YLuH2ClI3 in P3m1 ((2+2) SL) was studied in MACE-MPA-0+D3(BJ) (machine-learned potential), where its atomic volume equals 23.6 Å³/atom.
Ir2Sn2SeS in P-1 (4 + 4 superlattice) was studied in PET-OMat-S (machine-learned potential), where its atomic volume equals 20.0 Å³/atom.
ScSbIn2O6 in R3 ((2+2) SL) was studied in MACE-MPA-0 (machine-learned potential), where its atomic volume equals 13.5 Å³/atom.
Within SevenNet-l3i5 (machine-learned potential), ZrMnZn3Hg in R3m is found to have an atomic volume of 17.3 Å³/atom.
molybdenum diarsenide in Cmc21 was studied in PET-OMAD-S (machine-learned potential), where its atomic volume equals 16.7 Å³/atom. As measured, MoAs2 (C2) has a volume of 16.77 Å³/atom (diffraction).
Mo2FeCoIr4 in Pmmm (1 + 1 superlattice) was studied in HSE06, where its atomic volume equals 13.3 Å³/atom.
WPt4 in I4/m was studied in PBEsol, where its atomic volume equals 15.0 Å³/atom.
NaPoSeS in P2/c ((2+2) SL) was studied in PET-MAD-S 1.6 (machine-learned potential), where its atomic volume equals 25.5 Å³/atom.
Os2MnCoSn8 in P4212 ((2+2) SL) was studied in SevenNet-0 (machine-learned potential), where its atomic volume equals 20.2 Å³/atom.
BaCaHg2Ge2 in P-6m2 (2 + 2 superlattice) was studied in r2SCAN, where its atomic volume equals 27.1 Å³/atom.
Within HSE06, AgGaS2 in P-4m2 is found to have an atomic volume of 21.7 Å³/atom. When AgGaS2 (I-42d) is measured, the volume is 21.30 Å³/atom (diffraction).
La4GeSi3 in Pmm2 was studied in r2SCAN, where its atomic volume equals 26.2 Å³/atom.